Computed values

When Li5Cr3O8 [P1] is calculated with r2SCAN+U, the maximum on-site magnetic moment is 2.32 μ_B and the net magnetization is 0.61 T.
When GdSn3N5 [Cmcm] is calculated with GGA-PBE, the maximum on-site magnetic moment is 6.79 μ_B, the net magnetization is 0.00 T and the E(lowest non-FM order) − E(FM) is -3 meV per magnetic atom.
When gamma′-Fe3PtN is calculated with r2SCAN meta-GGA, the maximum on-site magnetic moment is 2.66 μ_B, the net magnetization is 1.79 T, the unsigned degree of spin polarisation at EF is 71 % and the E(lowest non-FM order) − E(FM) is 94 meV per magnetic atom. Experiment gives Fe3PtN (Pm-3m) a saturation moment per atom of 1.55 μB.
We ran r2SCAN+U on RbCoF5 [P4/m] and found that its maximum on-site magnetic moment is 2.34 μ_B and its net magnetization is 0.00 T.
We ran r2SCAN meta-GGA on Cu2MnO4 [Fd-3m] and found that its maximum on-site magnetic moment is 3.13 μ_B, its net magnetization is 0.17 T, its unsigned degree of spin polarisation at EF is 100 % and its E(lowest non-FM order) − E(FM) is 224 meV per magnetic atom.
We ran r2SCAN+U on La3FeO6 [Cmc2_1] and found that its maximum on-site magnetic moment is 3.74 μ_B, its net magnetization is 0.37 T and its E(lowest non-FM order) − E(FM) is 1 meV per magnetic atom.
When K2MnI6 [P2_1/c] is calculated with r2SCAN+U+rVV10, the maximum on-site magnetic moment is 4.09 μ_B, the net magnetization is 0.10 T and the E(lowest non-FM order) − E(FM) is 20.3 meV per magnetic atom.
We ran GGA-PBE on rock-salt neptunium monoarsenide and found that its maximum on-site magnetic moment is 3.50 μ_B, its net magnetization is 0.91 T, its unsigned degree of spin polarisation at EF is 95 % and its E(lowest non-FM order) − E(FM) is 47 meV per magnetic atom. Experiment gives it an ordered moment of 2.5 μB (for Np).